Computed values

Hf2CN (#123)
functional: DFT (LDA)
E_f: -1.62 eV atom⁻¹

Co4GeSi3 (#146), biaxially strained by -1.5% in the (0001) plane
functional: DFT (PBE)
relative change in the (0001) interplanar spacing: 1.234 %

NbTiN2 (#123), biaxially strained by +1.5% in the (001) plane
functional: DFT (PBEsol)
average volume per atom: 10.4 Å^3/atom

ScAlO3 (I4/mcm)
functional: MACE-MPA-0 (machine-learned potential)
remark: without LO-TO splitting
highest-frequency Γ mode without LO–TO splitting: 888 1/cm

Sn8Ag5Au3 (#6)
functional: MACE-MPA-0 (machine-learned potential)
polycrystalline shear modulus in the Voigt-Reuss-Hill approximation: 9.72 GPa
aggregate Young's modulus Y (VRH): 27.56 GPa
ν_VRH: 0.418
longitudinal acoustic velocity (polycrystalline average): 2.771 km/s
v_t (polycrystal): 1.040 km/s
Debye temperature from elastic constants: 121.8 K

AlCoMnNb (#216)
functional: DFT (PBE)
length of lattice vector a: 5.942 Å
mass per unit volume: 7.402 g/cm³
nearest-neighbor distance averaged over all atoms: 2.573 Å

GaCuO2 (#36), biaxially strained by +4.5% in the (010) plane
functional: r²SCAN+rVV10
N(E) within ~0.2 eV of E_F: 0.346 states/eV per atom

Ni
functional: DFT (PBEsol)
average volume per atom: 10.4 Å^3/atom
measured: volume 10.94 Å³/atom (diffraction)

SnTiBa2O6 (#123), biaxially strained by +0.75% in the (001) plane
functional: PET-OMat-S (machine-learned potential)
average volume per atom: 14.0 Å^3/atom

HfTiPTe2, 2D sheet
functional: DFT (PBE)
electron work function: 4.93 eV

GaZrSrSb (#38), uniaxially strained by +2% along [100]
functional: SevenNet-0 (machine-learned potential)
remark: doubtful: it relaxed to a cell whose proportions differ from the given one's by over 8%
energy difference ΔE with respect to the unstrained lattice: 1.350 meV per atom
uniaxial stress σ (positive in tension): 0.756 GPa

HgZnS2 (Cm), +1.6% biaxial strain in the (001) plane, other dimensions held
functional: DFT (r2SCAN)
harmonic mean of the directional hole effective masses: 0.261 m0
energy difference ΔE with respect to the unstrained lattice: 4.957 meV per atom
mean in-plane stress σ_∥ (positive = tensile): 2.225 GPa

TiGeO4 (F-43m), at 1.5 GPa
functional: WC
average volume per atom: 22.3 Å^3/atom

BiTe (#225)
functional: SevenNet-l3i5 (machine-learned potential)
E_f: -0.08 eV atom⁻¹
measured: BiTe (P-3m1): formation enthalpy -34 kJ/mol, or -0.1762 eV/atom (298 K, EMF of concentration cells)

VNbTaZrC4 (#160)
functional: DFT (PBEsol)
bulk modulus B: 300 GPa

AgPO3 (#160)
functional: DFT (r2SCAN)
harmonic mean of the directional hole effective masses: 2.989 m0

WZ GaAs, (0001) biaxial strain, ε_∥ = +1.5%, ε_⊥ = 0
functional: Tersoff (force field)
wavenumber of the lowest-lying optical phonon at the Brillouin zone centre (negative if imaginary): 97.64 1/cm

Sn2SiGeS4Se4 (#5)
functional: DFT (PBEsol)
average volume per atom: 26.7 Å^3/atom

In2S3, 2D sheet, using the Sb2S3 cell parameters
functional: PBE+D4
harmonic mean of the directional hole effective masses: 0.621 m0

Sn2Cu3Ag3 (#187)
functional: DFT (r2SCAN)
N(E) within ~0.2 eV of E_F: 0.253 states/eV per atom

Ga3AuLa (#119)
functional: DFT (LDA)
N(E) within ~0.2 eV of E_F: 0.265 states/eV per atom

SnZrSrBaO6 (#216), biaxially strained by +2.4% in the (001) plane
functional: DFT (r2SCAN)
computed energy band gap: 4.61 eV

Pb2SiGe3 (#156)
functional: r²SCAN+rVV10
E_f: 0.32 eV atom⁻¹

Zr2Se3Te (Cm), +1% biaxial strain in the (100) plane
functional: r²SCAN+D3(BJ)
length of lattice vector a: 14.36 Å
unit-cell parameter b: 3.872 Å
unit-cell edge length c: 6.709 Å
mass per unit volume: 5.504 g/cm³
nearest-neighbor distance averaged over all atoms: 2.726 Å
minimum first-shell distance around Zr: 2.678 Å

zinc-blende ZnS
functional: DFT (LDA)
average volume per atom: 18.5 Å^3/atom
measured: volume 19.09 Å³/atom (diffraction)

lithium niobate-type ZnGeO3, biaxially strained by -2% in the (0001) plane
functional: PBE+D3
computed energy band gap: 1.33 eV

CuInO (#111)
functional: PW91
N(E) within ~0.4 eV of E_F: 0.410 states/eV per atom

GaInN2 (#115), +1.8% shear deformation between [110] and [001]
functional: HSE06@PBE
computed smallest direct gap: 1.332 eV
measured: In0.5Ga0.5N (alloy, wurtzite, P63mc): band gap 1.75 eV (film, 295 K, optical absorption)

wurtzite GeC, hexagonal wurtzite as starting point
functional: DFT (PBEsol)
longitudinal acoustic velocity (polycrystalline average): 8.125 km/s
v_t (polycrystal): 5.093 km/s
Debye temperature from elastic constants: 731.8 K

CoNi2Si6 (Immm), +3% uniaxial strain along [100]
functional: MACE-MPA-0 (machine-learned potential)
average volume per atom: 13.4 Å^3/atom

Nb5O12 (#5), biaxially strained by +1.6% in the (100) plane
functional: DFT (PBE)
computed energy band gap: 0.00 eV

AlRhLi2 (#216), uniaxially strained by +3.6% along [110]
functional: DFT (r2SCAN)
average volume per atom: 13.5 Å^3/atom
measured: unstrained AlRhLi2 (F-43m): volume 13.57 Å³/atom (diffraction)